crystal, space group, system, functional, result, measured
CsTi24N27, P-31m, -, DFT (r2SCAN), atomic volume 11 Å^3/atom, -
CuInTe2, I-42d, -, hybrid DFT (HSE06), atomic volume 31 Å^3/atom, volume 29.33 Å³/atom (diffraction)
monoclinic W₃TeS₅, "C2/m, #12", elements: metals, DFT (r2SCAN), lowest antisite pair formation energy 9.48 eV, -
orthorhombic Ni₃GaSi₅, "Imm2, #44", -, DFT (r2SCAN), elastic shear modulus 79 GPa; modulus of elasticity in tension 204 GPa, -
monoclinic Mn₂Ga₉(100) surface, "P2₁/c, #14", -, DFT (r2SCAN), electron work function 4.2 eV, -
RbNaCa2I6, C2/m, -, hybrid DFT (HSE06), calculated minimum direct band gap 4.70 eV, -
tetragonal Sr₄GeS₂, "I4₁/amd, #141", -, DFT (r2SCAN), mass density 3.61 g/cm3; energy above the lowest-energy combination of other phases 87 meV per atom; cohesive energy 4.02 eV per atom, -
rhombohedral Sc₂Hf₈Sn₂N₉(0001) surface, "R3̄m, #166", -, DFT (r2SCAN), surface energy σ 0.4 J m-2, -
rhombohedral YHfPt₆, "R3̄m, #166", -, DFT (r2SCAN), mass density 17.98 g/cm3; energy above the lowest-energy combination of other phases 1 meV per atom; cohesive energy 6.69 eV per atom; total density of states (TDOS) at EF 0.42 per eV per atom, -
W2Se3S, Cm, -, hybrid DFT (HSE06), calculated electronic band gap 1.7 eV, -
tetragonal KRu₂Ge₅, "I4/mcm, #140", -, DFT (r2SCAN), magnetic moment per atom 0.0 μB per atom, -
monoclinic Ti₅S₈, "C2/m, #12", -, DFT (r2SCAN), mass density 3.49 g/cm3; energy above the lowest-energy combination of other phases 2 meV per atom; cohesive energy 5.23 eV per atom; total density of states (TDOS) at EF 0.39 per eV per atom, -
orthorhombic Pd₃AuS₄, "Cmmm, #65", -, DFT (r2SCAN), bulk modulus B 104 GPa, -
trigonal InTe₃, "P3̄m1, #164", "scheme: MBD-FI, parts: layers", HSE06+TS (on r²SCAN+rVV10's structures), interlayer binding energy at the HSE06+TS level 17.9 meV Å⁻², -
tetragonal Na₃Mg₂Nb₉Ru₂, "P4/mmm, #123", -, DFT (r2SCAN), atomic volume 20 Å^3/atom, -
cubic Ti₂RuOs(211) surface, "Fm3̄m, #225", -, DFT (r2SCAN), surface energy σ 3.2 J m-2, -
trigonal LiAsTeO₆, "P3̄1c, #163", -, DFT (r2SCAN), ΔEf -1.4 eV per atom, -
CoPdN, P4/mmm, face: (0 0 1), "r²SCAN, with faces that a learned potential relaxed and DFT didn't", formation energy of a 5 nm nanoparticle from MLIP-relaxed slabs (no DFT relaxation) 0.361 eV per atom, -
tetragonal Ta₄Mo₃C₈, "I4/mmm, #139", -, DFT (r2SCAN), calculated electronic band gap 0.0 eV, -
triclinic AsTe₃, "P1̄, #2", -, r²SCAN+rVV10, magnetic moment per atom 0.0 μB per atom, -
LiTiTa2N4, P-3m1, -, DFT (r2SCAN), calculated electronic band gap 0.0 eV, -
hexagonal Sc₂TaCO₂, "P6₃/mmc, #194", -, DFT (r2SCAN), atomic volume 12 Å^3/atom, -
hexagonal MnGe(202̄1) surface, "P6₃/mmc, #194", -, DFT (r2SCAN), surface energy σ 1.3 J m-2, -
cubic OsBe₅(100) surface, "F4̄3m, #216", -, DFT (r2SCAN), surface energy σ 2.2 J m-2, -
rhombohedral Li₂Bi₂TeSe₃, "R3̄m, #166", -, r²SCAN+rVV10, calculated electronic band gap 1.6 eV, -
triclinic LiMg₃Ti₇SiO₁₆, "P1, #1", -, r²SCAN+U, mass density 3.82 g/cm3; energy above the lowest-energy combination of other phases 33 meV per atom, -
schafarzikite-type NiSb₂O₄, -, neutral vacancy on the Ni sublattice (V(Ni)), r²SCAN+U, vacancy-induced Δμ_tot 2 μB, -
hexagonal TiNb₄S₉, "P6₃/mmc, #194", -, DFT (LDA), elastic shear modulus 41 GPa; modulus of elasticity in tension 102 GPa, -
cubic FeNi₂₄Ga₄Si₃, "Pm3̄m, #221", H interstitial defect (Hᵢ), DFT (r2SCAN), H binding energy (one added atom) 0.15 eV; ΔV_rel(H_i) 2.0 Å3; M_tot(host cell + one H atom) − M_tot(host cell) -1.03 μB; decrease in total magnetic moment on adding one H atom 1.03 μB, -
orthorhombic CsBaVO₄, "Pnma, #62", -, DFT (r2SCAN), atomic volume 18 Å^3/atom, -
cubic AgBi₅Se₈, "F4̄3m, #216", -, r²SCAN+rVV10, ΔEf -0.3 eV per atom, -
orthorhombic Mg₂TiSn₂Se₈, "P2₁2₁2₁, #19", Cu interstitial defect (Cuᵢ), DFT (r2SCAN), ΔV_rel(Cu_i) 6.1 Å3; M_tot(host cell + one Cu atom) − M_tot(host cell) 0.96 μB, -